DFT results

When GaInO₃ (space group R3) is calculated with DFT (PBEsol), the average volume per atom is 11.9 Å3/atom. In the lab, GaInO3 (P63/mmc) shows a volume of 11.42 Å³/atom (diffraction).

When HfZnO₃ (space group R3c) ([11-20], [0001] shear strain component = +4.5%) is calculated with DFT (PBEsol), the mean nearest-neighbor separation is 1.996 Å, the d_min(Zn–first shell) is 1.976 Å and the maximum first-shell bond length around zinc is 2.007 Å.

We ran B3LYP on TiO₂ (space group P4₂/nmc) (in the unit cell of ZrO₂) and found that its calculated lowest direct band-gap energy E_dir is 3.840 eV. Measurements on unstrained TiO2 (anatase, I41/amd) find a smallest direct gap of 3.5 eV.

When CdZn5Se6 (space group P3m1) (on the lattice of CdZn5S6) is calculated with PBEsol0, the calculated band-gap energy is 3.27 eV. When unstrained CdZn5Se6 (alloy, F-43m) is measured, the band gap is 2.43 eV (295 K, free-exciton photoluminescence).

When LiNaSe₂ (space group P3m1) (ordered, space group P3m1, 50% unlike pairs) is calculated with DFT (PBEsol), the average volume per atom is 21.9 Å3/atom.

We ran r2SCAN meta-GGA on a nanosheet of GaHgSSe (biaxial strain ε∥ = -1%) (remark: doubtful) and found that its work function is 6.04 eV.

We ran DFT (PBE) on Al₃GaAs₄ (space group Pm) (remark: doubtful: it includes the strain energy of another functional's geometry) and found that its energy measured from that of the Cm ordering with an unlike-pair fraction of 42% is -0.189 meV atom⁻¹.

We ran DFT (PBEsol) on TiAs (space group P6₃/mmc) (+2% biaxial strain parallel to (0001), zero out-of-plane strain) and found that its mean density of states in a window of roughly ±0.2 eV centred on EF is 0.502 states/eV per atom.

We ran GW (G₀W₀@PBE) on 2H-CuScO2 (space group P63/mmc) (-2% biaxial strain in the (0001) plane) and found that its calculated lowest direct band-gap energy E_dir is 3.505 eV. Experimentally, unstrained CuScO2 (3-layer polytype, R-3m) has an optical gap of 3.88 eV (powder, UV-vis absorption spectra).

When a sheet of BN is calculated with DFT (PBEsol), the electron affinity χ is 1.25 eV.

When MgGd2Ge2 (space group P4/mbm) is calculated with DFT (PBE), the average volume per atom is 23.2 Å3/atom. Experimentally, it has a volume of 22.77 Å³/atom (diffraction).

We ran DFT (PBE) on Se₃MoO₁₂ (space group P4mm) and found that its mean density of states in a window of roughly ±0.4 eV centred on EF is 0.312 states/eV per atom.

We ran PBE0@PBE on GeZrO₄ (space group Cmmm) (+2% [010] uniaxial strain, lateral dimensions fixed) and found that its calculated lowest direct band-gap energy E_dir is 3.959 eV.

When Pb₂LaNaO₆ (space group I-42m) (in the unit cell of NaLaSn₂O₆) is calculated with BLYP (remark: doubtful: the gap is so narrow that the bands may be crossed or inverted), the calculated band-gap energy is 0.05 eV.

We ran DFT (PBEsol) on AlBN₂ (space group P3m1) ([0001] axis strained uniaxially by -1.2%) and found that its a-axis lattice constant is 2.858 Å, its lattice constant c is 4.613 Å, its crystallographic density Dx is 3.348 g/cc, its mean nearest-neighbor separation is 1.636 Å, its d_min(B–first shell) is 1.508 Å and its maximum first-shell bond length around boron is 1.508 Å.

When a nanosheet of GaInS₂ is calculated with DFT (PBE), the mean 2D Young's modulus is 62.41 N/m.

When InNb₂C MAX phase ((11-20) in-plane biaxial strain of -0.75%) is calculated with r2SCAN meta-GGA, the (11-20) out-of-plane strain is 0.487 %.

When scheelite SrWO4 (space group I41/a) (at 2 GPa) is calculated with PET-OMAD-S (machine-learned potential), the average volume per atom is 14.0 Å3/atom.

We ran r2SCAN meta-GGA on AlIn₅N₆ (space group P-4m2) ((001) in-plane biaxial strain of +0.75%) and found that its strain-induced change in total energy is 0.718 meV atom⁻¹ and its average in-plane normal stress (+ tensile, − compressive) is 1.139 GPa.

When CdRuPBi (space group R3m) is calculated with PET-OMAD-S (machine-learned potential), the formation enthalpy is 0.02 eV per atom.

We ran HSE06 hybrid DFT on ZrMg₂SiO₆ (space group R3) and found that its calculated lowest direct band-gap energy E_dir is 6.398 eV.

We ran DFT (PBEsol) on InCe₃ (space group Pm-3m) ((110) in-plane biaxial strain of +1.5%) and found that its mean density of states in a window of roughly ±0.2 eV centred on EF is 3.323 states/eV per atom, its average Fermi velocity is 1.204 10⁵ m/s, its spin polarisation in the vicinity of the Fermi level is 37.65 %, its largest atomic spin magnetic moment is 0.662 Bohr magnetons, its strain-induced change in total energy is 3.107 meV atom⁻¹ and its average in-plane normal stress (+ tensile, − compressive) is 1.609 GPa.

When GeSi₃C₃Sn (space group R3m) is calculated with rev-vdW-DF2, the average volume per atom is 14.2 Å3/atom.

When rutile-type CoF₂ ((001) in-plane biaxial strain of -1.2%) is calculated with r2SCAN meta-GGA, the calculated lowest direct band-gap energy E_dir is 1.754 eV.